Simulation summary

[DFT-r2SCAN] tetragonal RbIrTaO₆ (space group P4₁22, tetragonal): largest atom-resolved magnetic moment = 1.06 μ_B, magnetic polarization J = 0.00 T, energy advantage of parallel spin alignment over the best alternative arrangement = -4 meV per magnetic atom
[r2SCAN+U] rhombohedral NdCr₁₉O₄₈ (space group R3, rhombohedral) (remark: 4f moments left out; the magnetic order is undecided): largest atom-resolved magnetic moment = 2.28 μ_B, magnetic polarization J = 0.03 T, energy advantage of parallel spin alignment over the best alternative arrangement = -7 meV per magnetic atom
[DFT-r2SCAN] cubic Co₂GaAl (space group Fm-3m, cubic): largest atom-resolved magnetic moment = 0.70 μ_B, magnetic polarization J = 0.00 T, unsigned degree of spin polarisation at EF = 0.00 %, energy advantage of parallel spin alignment over the best alternative arrangement = -32 meV per magnetic atom
[DFT-HSE06] rhombohedral MnPd₃O₈ (space group R-3m, rhombohedral): largest atom-resolved magnetic moment = 2.64 μ_B, magnetic polarization J = 0.00 T, energy advantage of parallel spin alignment over the best alternative arrangement = -11 meV per magnetic atom
[DFT-r2SCAN] cubic gadolinium digermanate: largest atom-resolved magnetic moment = 6.80 μ_B, magnetic polarization J = 0.00 T, energy advantage of parallel spin alignment over the best alternative arrangement = -4 meV per magnetic atom
[r2SCAN+U] YBiFe6(BO3)8 (space group P2): largest atom-resolved magnetic moment = 4.04 μ_B, magnetic polarization J = 0.00 T, energy advantage of parallel spin alignment over the best alternative arrangement = -21 meV per magnetic atom
[r2SCAN+U] monoclinic Mg₆Ni₃Mn₂O₁₂ (space group C2, monoclinic): largest atom-resolved magnetic moment = 3.37 μ_B, magnetic polarization J = 0.31 T, energy advantage of parallel spin alignment over the best alternative arrangement = -53 meV per magnetic atom
[DFT-r2SCAN] monoclinic Co₂TiO₆ (space group P2₁/c, monoclinic): largest atom-resolved magnetic moment = 0.57 μ_B, magnetic polarization J = 0.28 T, unsigned degree of spin polarisation at EF = 100 %, energy advantage of parallel spin alignment over the best alternative arrangement = 5 meV per magnetic atom
[r2SCAN+rVV10] Hg2SbF6 (space group I4/mmm) (remark: the magnetic order is undecided): largest atom-resolved magnetic moment = 0.26 μ_B, magnetic polarization J = 0.07 T, unsigned degree of spin polarisation at EF = 100 %, energy advantage of parallel spin alignment over the best alternative arrangement = 1 meV per magnetic atom
[r2SCAN+U] LiAlCr4O8 (space group F-43m): largest atom-resolved magnetic moment = 2.38 μ_B, magnetic polarization J = 0.00 T, energy advantage of parallel spin alignment over the best alternative arrangement = -50 meV per magnetic atom
[r2SCAN+U] triclinic Na₂AgCu₃O₆ (space group P-1, triclinic): largest atom-resolved magnetic moment = 0.56 μ_B, magnetic polarization J = 0.00 T, unsigned degree of spin polarisation at EF = 95 %, energy advantage of parallel spin alignment over the best alternative arrangement = -32 meV per magnetic atom
[DFT-r2SCAN] orthorhombic Co₁₃Ga₃ (space group Amm2, orthorhombic): largest atom-resolved magnetic moment = 1.89 μ_B, magnetic polarization J = 1.38 T, unsigned degree of spin polarisation at EF = 35 %, energy advantage of parallel spin alignment over the best alternative arrangement = 71 meV per magnetic atom
[DFT-r2SCAN] Mn2AlPN4 (space group I-4): largest atom-resolved magnetic moment = 3.81 μ_B, magnetic polarization J = 0.00 T, energy advantage of parallel spin alignment over the best alternative arrangement = -349 meV per magnetic atom
[DFT-HSE06] MnGa2GeN4 (space group Pmn21): largest atom-resolved magnetic moment = 4.04 μ_B, magnetic polarization J = 0.00 T, energy advantage of parallel spin alignment over the best alternative arrangement = -8 meV per magnetic atom
[DFT-r2SCAN] rhombohedral CoNi (space group R-3m, rhombohedral): largest atom-resolved magnetic moment = 1.96 μ_B, magnetic polarization J = 1.39 T, unsigned degree of spin polarisation at EF = 73 %, energy advantage of parallel spin alignment over the best alternative arrangement = 94.5 meV per magnetic atom; vs lab value: Co0.5Ni0.5 (alloy, Fm-3m): saturation moment per atom = 1.14 μB; CoNi (Fm-3m): ordered moment = 1.8 μB (for Co, neutron diffraction)
[r2SCAN+U] rhombohedral GaCrF₆ (space group R32, rhombohedral): largest atom-resolved magnetic moment = 2.41 μ_B, magnetic polarization J = 0.00 T, energy advantage of parallel spin alignment over the best alternative arrangement = -4 meV per magnetic atom
[DFT-r2SCAN] orthorhombic Lu₂MoCo₂ (space group Immm, orthorhombic): largest atom-resolved magnetic moment = 0.96 μ_B, magnetic polarization J = 0.00 T, unsigned degree of spin polarisation at EF = 0.00 %, energy advantage of parallel spin alignment over the best alternative arrangement = -25 meV per magnetic atom
[DFT-PBEsol] hexagonal Fe₃AlTe₂ (space group P6₃/mmc, hexagonal) (remark: the magnetic order is undecided): largest atom-resolved magnetic moment = 2.16 μ_B, magnetic polarization J = 0.59 T, unsigned degree of spin polarisation at EF = 28 %, energy advantage of parallel spin alignment over the best alternative arrangement = 2 meV per magnetic atom
[DFT-r2SCAN] Ce2AuP2O (space group P-1) (remark: the magnetic order is undecided): largest atom-resolved magnetic moment = 0.92 μ_B, magnetic polarization J = 0.19 T
[DFT-r2SCAN] orthorhombic Eu₃Cu₂In₉ (space group Immm, orthorhombic) (remark: the magnetic order is undecided): largest atom-resolved magnetic moment = 6.92 μ_B, magnetic polarization J = 0.00 T, unsigned degree of spin polarisation at EF = 0.00 %, energy advantage of parallel spin alignment over the best alternative arrangement = -1 meV per magnetic atom
[r2SCAN+U] NiNbSbO6 (space group P42nm): largest atom-resolved magnetic moment = 1.71 μ_B, magnetic polarization J = 0.00 T, energy advantage of parallel spin alignment over the best alternative arrangement = -4 meV per magnetic atom
[DFT-r2SCAN] trigonal RuSi₃B₄C₃ (space group P3m1, trigonal) (remark: the magnetic order is undecided): largest atom-resolved magnetic moment = 0.25 μ_B, magnetic polarization J = 0.04 T, unsigned degree of spin polarisation at EF = 14 %, energy advantage of parallel spin alignment over the best alternative arrangement = -1 meV per magnetic atom
[DFT-r2SCAN] Cu2O(SO4) (space group C2/m): largest atom-resolved magnetic moment = 0.65 μ_B, magnetic polarization J = 0.00 T, energy advantage of parallel spin alignment over the best alternative arrangement = -12 meV per magnetic atom; vs lab value: ordered moment = 0.86 μB (monoclinic dolerophanite, for Cu, 1.5 K, neutron powder diffraction); CuS0.5O2.5 (alloy, C2/m): saturation moment per atom = 0.0575 μB (along b, 1.5 K, neutron diffraction)
[DFT-r2SCAN] hexagonal ZnSc₃N₂ (space group P6₃/mmc, hexagonal): largest atom-resolved magnetic moment = 0.03 μ_B, magnetic polarization J = 0.02 T, unsigned degree of spin polarisation at EF = 27 %
[r2SCAN+U] CaCdFeTaO6 (space group R3): largest atom-resolved magnetic moment = 4.02 μ_B, magnetic polarization J = 0.00 T, energy advantage of parallel spin alignment over the best alternative arrangement = -17 meV per magnetic atom
[DFT-r2SCAN] orthorhombic manganese tetraboride (space group Pnnm, orthorhombic): largest atom-resolved magnetic moment = 0.73 μ_B, magnetic polarization J = 0.00 T, unsigned degree of spin polarisation at EF = 0.00 %, energy advantage of parallel spin alignment over the best alternative arrangement = -15 meV per magnetic atom
[DFT-r2SCAN] cubic SrBiTi₂O₆ (space group Fm-3m, cubic) (remark: the magnetic order is undecided): largest atom-resolved magnetic moment = 0.10 μ_B, magnetic polarization J = 0.03 T, unsigned degree of spin polarisation at EF = 8 %, energy advantage of parallel spin alignment over the best alternative arrangement = 0.0 meV per magnetic atom
[r2SCAN+U] IrVO4 (space group I41md): largest atom-resolved magnetic moment = 0.82 μ_B, magnetic polarization J = 0.00 T, unsigned degree of spin polarisation at EF = 70 %, energy advantage of parallel spin alignment over the best alternative arrangement = -96 meV per magnetic atom
[DFT-r2SCAN] hexagonal CoPd₂Cu (space group P-6m2, hexagonal): largest atom-resolved magnetic moment = 2.21 μ_B, magnetic polarization J = 0.54 T, unsigned degree of spin polarisation at EF = 67 %, energy advantage of parallel spin alignment over the best alternative arrangement = 13 meV per magnetic atom
[r2SCAN+rVV10] trigonal ZnSc₂Mo₃N₆ (space group P3m1, trigonal) (remark: the magnetic order is undecided): largest atom-resolved magnetic moment = 0.14 μ_B, magnetic polarization J = 0.00 T, unsigned degree of spin polarisation at EF = 0.00 %, energy advantage of parallel spin alignment over the best alternative arrangement = 0.0 meV per magnetic atom
[r2SCAN+rVV10] hexagonal copper chromium disulfide (space group P6₃mc, hexagonal): largest atom-resolved magnetic moment = 2.73 μ_B, magnetic polarization J = 0.00 T, energy advantage of parallel spin alignment over the best alternative arrangement = -2 meV per magnetic atom; vs lab value: CuCrS2 (R3m): ordered moment = 2.37 μB (for Cr, by neutron diffraction)
[r2SCAN+U] VO(SO4) (space group C2) (remark: the magnetic order is undecided): largest atom-resolved magnetic moment = 0.73 μ_B, magnetic polarization J = 0.15 T, energy advantage of parallel spin alignment over the best alternative arrangement = 0.0 meV per magnetic atom